Simulation summary

Q: What does HSE give for tetragonal CdAs2 (space group P4_32_12, #96)?
A: The theoretical band-gap energy is 1.5 eV.
When CdAs2 (I4122) is measured, the band gap is 1.0 eV (approximate value, crystalline).

Task: estimate the r2SCAN+rVV10 result for Cs2WO4 (space group C2/m).
Answer: volume 22 Å³ per atom

Task: estimate the r²SCAN result for C_i in rhombohedral GdCaO2 (space group R-3m, #166) (remark: with one O atom pushed out of its site).
Answer: change in cell volume induced by one extra carbon atom 16.8 Å3

Task: estimate the the study of a defect in HSE06 (with r2SCAN's lattice and size correction) result for Zr_Bi in triclinic Ta3Bi7O18 (space group P1, #1).
Answer: donor ionisation energy EC − ED calculated with HSE06 0.54 eV, acceptor transition level of the defect above the valence band maximum (HSE06) 3.15 eV and depth of the deepest CTL from the closest band edge (HSE06 hybrid functional) 0.54 eV

Task: estimate the r2SCAN+rVV10 result for hexagonal Sb2Te.
Answer: volume 32 Å³ per atom

Task: estimate the a search for hops corrected in HSE06 (with a learned potential, which alone relaxed some or all structures) result for trigonal ZrGe2O6 (space group P-31m, #162) (ion: H, by: interstitial, directions: 1).
Answer: lowest barrier to long-range interstitial H migration with the HSE06 hybrid functional 1.41 eV

Q: What does r2SCAN+rVV10 give for monoclinic Bi16Al31IrSb16 (space group C2, #5)?
A: The net spin moment is 0.0 μB/atom.

Q: What does r²SCAN give for rhombohedral Ti2ZrN2 (space group R-3m, #166)?
A: The enthalpy of formation is -1.6 eV/atom.

Task: estimate the r²SCAN result for monoclinic Hf4C2O (2 0 1) (space group C2/m, #12).
Answer: work function φ 3.6 eV

Task: estimate the a learned potential, on slabs that it relaxed and DFT didn't result for tetragonal InSi2Bi (space group I-42d, #122).
Answer: average surface energy of the equilibrium crystal shape from slabs relaxed with a machine-learned potential rather than DFT 0.546 J/m2, area fraction of the dominant facet family in the Wulff shape (MLIP-relaxed slabs, no DFT relaxation) 72 %, flatness of the equilibrium crystal shape from slabs relaxed with a machine-learning potential rather than DFT 1.04, elongation of the equilibrium crystal shape from slabs relaxed with a machine-learned potential rather than DFT 1 and ECS sphericity from MLFF-relaxed slabs without DFT relaxation 0.92

Task: estimate the r²SCAN result for As2TeSe2 (space group P21/c) (elements: metals).
Answer: lowest antisite pair formation energy 1.08 eV

Q: What does rev-vdW-DF2 give for tetragonal BiTiH (space group P4/nmm, #129)?
A: The enthalpy of formation is -0.3 eV/atom.

Q: What does r²SCAN give for BaCuInS3 (space group Cmcm)?
A: The volume is 22 Å³ per atom.

Q: What does r²SCAN give for Co3Pd5 (space group P4/mmm)?
A: The net spin moment is 0.9 μB/atom.

Q: What does r2SCAN+rVV10 give for tetragonal HgAg2GeTe4 (space group I-4, #82)?
A: The compression modulus is 46 GPa.

Task: estimate the r2SCAN+rVV10 result for the (110) surface of Pd (space group Im-3m).
Answer: work function φ 5.2 eV
In the lab, Pd (Fm-3m) shows a work function of 5.2 eV ((110) face).

Task: estimate the HSE result for tetragonal Sc7Ag8LaBa16O32 (space group I4/mmm, #139).
Answer: theoretical band-gap energy 3.1 eV

Task: estimate the OFR2 result for Ni3Pd4 (space group C2/m).
Answer: crystal density 10.97 g cm⁻³ and density of states at the Fermi level 1.36 per eV per atom

Task: estimate the r2SCAN+rVV10 result for In2Te (space group P-3m1).
Answer: crystal density 6.56 g cm⁻³, energy above the lowest-energy combination of other phases 24 meV/atom, cohesion energy 2.87 eV/atom and density of states at the Fermi level 0.32 per eV per atom
When In2Te (phase not stated) is measured, the density is 6.47 g/cm³.

Task: estimate the r2SCAN+rVV10 result for V_Se^0 in spinel CdY2Se4 (under selenium-rich conditions).
Answer: defect formation enthalpy ΔHf 3.7 eV

Q: What does r2SCAN+rVV10 give for V_Zn^0 in trigonal Zn2MgAs2 (space group P-3m1, #164) (under zinc-rich conditions)?
A: The defect formation enthalpy ΔHf is 0.9 eV.

Task: estimate the HSE result for monoclinic ordered Mg0.8Zn0.2O (space group C2/m, #12).
Answer: volume 9 Å³ per atom

Q: What does r2SCAN+D4 give for Bi4Te5S (space group Cm)?
A: The net spin moment is 0.0 μB/atom.

Task: estimate the r²SCAN result for orthorhombic IrNi3 (space group Pnma, #62).
Answer: enthalpy of formation 0.0 eV/atom

Task: estimate the the study of doping limits (r2SCAN+rVV10, against HSE06's band edges) result for orthorhombic CdCu2SiTe2Se2 (space group Fmm2, #42).
Answer: E_CBM − E_pin for n-type doping 0.61 eV, lowest Fermi level attainable by p-type doping, referenced to the VBM -0.11 eV and doping limit (lesser of n-type and p-type) -0.11 eV

Q: What does r²SCAN give for orthorhombic MnCa2N3 (space group Cmce, #64)?
A: The net spin moment is 0.0 μB/atom.

Task: estimate the r²SCAN result for monoclinic TeSO4 (space group Cc, #9).
Answer: net spin moment 0.0 μB/atom

Q: What does r²SCAN give for ScMg2Ag (space group Cmcm)?
A: The crystal density is 3.95 g cm⁻³, the energy above the lowest-energy combination of other phases is 9 meV/atom, the cohesion energy is 2.72 eV/atom and the density of states at the Fermi level is 0.67 per eV per atom.

Q: What does r2SCAN+rVV10 give for monoclinic InBa3N (space group C2/m, #12)?
A: The compression modulus is 21 GPa.

Task: estimate the HSE result for Cs2SiS3 (space group C2/m).
Answer: theoretical direct gap Eg^dir 4.08 eV, theoretical Eg^SOC 4.05 eV, crystal density 3.13 g cm⁻³ and energy above the lowest-energy combination of other phases -45 meV/atom

Task: estimate the HSE result for monoclinic Bi2Ba2O5 (space group P2_1/c, #14).
Answer: theoretical direct gap Eg^dir 2.95 eV

Task: estimate the r²SCAN result for Zn2FeCr3O8 (space group R-3m).
Answer: largest local moment 3.90 μ_B, saturation magnetization 0.00 T and ferromagnetic stabilization energy relative to the lowest competing magnetic order -55 meV per magnetic atom